Calculated properties

magnesium- and tungsten-codoped wurtzite AlN, with 25% and 8.33% of cation sites occupied, respectively, stress-free, one quasi-random Al32Mg12W4N48 cell
functional: r2SCAN meta-GGA
remark: not checked against measurements
lattice constant a: 3.210 Å
lattice constant c: 5.051 Å

Zn-doped Al0.75Sc0.25N in the planar-constrained layered hexagonal phase (6.25% cation substitution, compensating vacancies at 2.08% of N sites), stress-free, one quasi-random Al33Sc12Zn3N47 cell
functional: DFT-LDA
remark: not checked against measurements
lattice constant a: 3.397 Å
lattice constant c: 4.195 Å

Zn/O co-doped AlN (8.33% Zn on metal sites, 8.33% O on anion sites) constrained to the flat-layered hexagonal geometry, stress-free, one quasi-random Al44Zn4N44O4 cell
functional: r2SCAN+rVV10
remark: not checked against measurements
lattice constant a: 3.297 Å
lattice constant c: 4.176 Å

Al/Ta co-substituted Pca2₁ ZrO2 (Al on 6.25% of cation sites, Ta on 6.25% of cation sites), (001) film at 0% biaxial strain, one quasi-random Zr28Al2Ta2O64 cell
functional: r2SCAN+rVV10
remark: not checked against measurements
lattice constant a: 5.273 Å
lattice constant b: 5.019 Å
lattice constant c: 5.057 Å

layered hexagonal GaN co-doped with 25 cat% Zn and 12.5 cat% Nb, held flat, stress-free, one quasi-random Ga30Zn12Nb6N48 cell
functional: r2SCAN meta-GGA
remark: not checked against measurements
lattice constant a: 3.357 Å
lattice constant c: 4.740 Å

wurtzite AlN with Zn on 25% of the cation sites and Ta on 12.5% of the cation sites, stress-free, one quasi-random Al30Zn12Ta6N48 cell
functional: r2SCAN+rVV10
remark: not checked against measurements
lattice constant a: 3.187 Å
lattice constant c: 5.076 Å

rock salt Al0.67Sc0.33N with In on 4.17% of the cation sites, stress-free, one quasi-random Al30Sc16In2N48 cell
functional: DFT-LDA
remark: not checked against measurements
lattice constant a: 4.205 Å

wurtzite AlN with Y on 4.17% of the cation sites, stress-free, one quasi-random Al46Y2N48 cell
functional: GGA-PBEsol
remark: not checked against measurements
lattice constant a: 3.142 Å
lattice constant c: 5.010 Å

Y-doped wurtzite Al0.75Sc0.25N with Y on 16.7% of cation sites, (0001) film at +2% biaxial strain, one quasi-random Al28Sc12Y8N48 cell
functional: r2SCAN meta-GGA
remark: not checked against measurements
lattice constant a: 3.421 Å
lattice constant c: 4.944 Å

perovskite SrTiO3 with 2 La for Sr and 1 Sr vacancy in 4 formula units, lowest arrangement found, stress-free, space group Amm2, pseudocubic axes a ≤ b ≤ c
functional: r2SCAN+rVV10
remark: not checked against measurements
lattice constant a: 3.847 Å
lattice constant b: 3.883 Å
lattice constant c: 3.894 Å
volume per formula unit: 58.16 Å³
mean bond angle at the anions that join octahedra: 166.0 degrees

wz-ZnO alloyed with Se at an anion fraction of 4.17%, stress-free, Zn48O46Se2 cell
functional: HSE06 hybrid DFT
remark: not checked against measurements
lattice constant a: 3.279 Å
lattice constant c: 5.270 Å

perovskite GdScO3, stress-free, space group Pnma, pseudocubic axes a ≤ b ≤ c
functional: r2SCAN+rVV10
lattice constant a: 3.949 Å
lattice constant b: 3.952 Å
lattice constant c: 3.952 Å
volume per formula unit: 61.59 Å³

NiPdAs in P-62m
functional: r2SCAN meta-GGA
lattice constant a: 6.174 Å
lattice constant c: 3.756 Å

zinc- and zirconium-codoped wurtzite AlN, with 16.7% and 16.7% of cation sites occupied, respectively, (0001) film at -3% biaxial strain, one quasi-random Al32Zn8Zr8N48 cell
functional: r2SCAN+rVV10
remark: not checked against measurements
lattice constant a: 3.124 Å
lattice constant c: 5.192 Å

rock salt AlN with Mg on 25% of the cation sites and Ti on 25% of the cation sites, stress-free, one quasi-random Al24Mg12Ti12N48 cell
functional: DFT-LDA
remark: not checked against measurements
lattice constant a: 4.123 Å

CaCu2Ge2 in I4/mmm, tetragonal
functional: GGA-PBEsol
lattice constant a: 4.0915 Å
lattice constant c: 10.1002 Å
measured: a = 4.14, c = 10.23 Å

beryllium- and titanium-codoped wurtzite AlN, with 12.5% and 12.5% of cation sites occupied, respectively, stress-free, one quasi-random Al36Be6Ti6N48 cell
functional: HSE06 hybrid DFT
remark: not checked against measurements
lattice constant a: 3.110 Å
lattice constant c: 4.888 Å

gallium- and lanthanum-codoped wurtzite AlN, with 12.5% and 12.5% of cation sites occupied, respectively, stress-free, one quasi-random Al36Ga6La6N48 cell
functional: r2SCAN meta-GGA
remark: not checked against measurements
lattice constant a: 3.222 Å
lattice constant c: 5.171 Å

anatase polymorph of TiO2 doped substitutionally with 2 In (for Ti) and interstitially with 2 Li per 8 formula units, lowest arrangement found, stress-free, space group P1, the ideal anatase cell's axes a ≤ b
functional: DFT-LDA
remark: not checked against measurements
lattice constant a: 3.859 Å
lattice constant b: 3.894 Å
lattice constant c: 9.646 Å
volume per formula unit: 36.23 Å³
largest deviation of a cell angle from 90°: 0.7 degrees

HfO2 (Pca2₁), (111) film at -1% biaxial strain
functional: DFT-LDA
remark: not checked against measurements
lattice constant a: 5.159 Å
lattice constant b: 4.959 Å
lattice constant c: 4.981 Å

rutile TiO2 with 2 Al for Ti and 1 O vacancy in 16 formula units, lowest arrangement found, (101) film at -1% biaxial strain, space group P1, the ideal rutile cell's axes
functional: GGA-PBEsol
remark: not checked against measurements; the rutile cell can't hold a distortion that may lower it; for one orientation of the dopants
lattice constant a: 4.556 Å
lattice constant b: 4.534 Å
lattice constant c: 2.939 Å
volume per formula unit: 30.35 Å³
largest deviation of a cell angle from 90°: 1.1 degrees

Hf-doped rutile TiO2 (1 Hf replacing Ti in 8 formula units), (110) film at -2% biaxial strain, space group C2/m, the ideal rutile cell's axes a ≤ b
functional: GGA-PBEsol
remark: not checked against measurements; for one orientation of the dopants
lattice constant a: 4.617 Å
lattice constant b: 4.617 Å
lattice constant c: 2.917 Å
volume per formula unit: 31.08 Å³
largest deviation of a cell angle from 90°: 1.3 degrees

polar orthorhombic (Pca21) Hf0.5Zr0.5O2 with La on 6.25% of the cation sites and compensating vacancies on 1.56% of the O sites, (001) film at +2% biaxial strain, one quasi-random Hf15Zr15La2O63 cell
functional: r2SCAN+rVV10
remark: not checked against measurements
lattice constant a: 5.387 Å
lattice constant b: 5.167 Å
lattice constant c: 5.050 Å

rutile-phase TiO2 containing 1 Ga in place of Ti and 1 Cl in place of O per 8 formula units, lowest arrangement found, stress-free, space group Cm, the ideal rutile cell's axes a ≤ b
functional: DFT-LDA
remark: not checked against measurements
lattice constant a: 4.632 Å
lattice constant b: 4.632 Å
lattice constant c: 2.953 Å
volume per formula unit: 31.63 Å³
largest deviation of a cell angle from 90°: 3.2 degrees

lithium- and silicon-codoped wurtzite GaN, with 12.5% and 25% of cation sites occupied, respectively, stress-free, one quasi-random Ga30Si12Li6N48 cell
functional: DFT-LDA
remark: not checked against measurements
lattice constant a: 3.093 Å
lattice constant c: 5.035 Å

Ruddlesden-Popper-type Ca4Zr3O10, stress-free, space group P21/c, the ideal Ruddlesden-Popper cell's axes a ≤ b
functional: DFT-LDA
remark: this method missed its lab check; the Ruddlesden-Popper cell can't hold tilts that may lower it
lattice constant a: 3.980 Å
lattice constant b: 3.980 Å
lattice constant c: 27.516 Å
volume per formula unit: 217.81 Å³

layered hexagonal Al0.83Sc0.17N alloyed with Ga (8.33% of the cation sublattice), flat layers imposed, stress-free, one quasi-random Al36Sc8Ga4N48 cell
functional: r2SCAN+rVV10
lattice constant a: 3.362 Å
lattice constant c: 4.246 Å

Ca-substituted polar orthorhombic HfO2 with Ca on 3.12% of cation sites and 1.56% of the O sites vacant to compensate it, (111) film at 0% biaxial strain, one quasi-random Hf31CaO63 cell
functional: r2SCAN meta-GGA
remark: not checked against measurements
lattice constant a: 5.250 Å
lattice constant b: 5.036 Å
lattice constant c: 5.078 Å

OsSi in Pm-3m
functional: r2SCAN meta-GGA
lattice constant a: 2.936 Å
measured: a = 2.963 Å (CsCl type)

B-doped wurtzite GaN with B on 20.8% of cation sites, stress-free, one quasi-random Ga38B10N48 cell
functional: r2SCAN meta-GGA
remark: not checked against measurements
lattice constant a: 3.046 Å
lattice constant c: 5.039 Å

NaCl-type GaN with Sc substituting 12.5% of the cations, stress-free, one quasi-random Ga42Sc6N48 cell
functional: GGA-PBEsol
lattice constant a: 4.257 Å

SrPt3Al2 in P6/mmm, hexagonal
functional: r2SCAN meta-GGA
lattice constant a: 5.693 Å
lattice constant c: 3.899 Å
measured: a = 5.663, c = 3.894 Å (293 K, diffraction)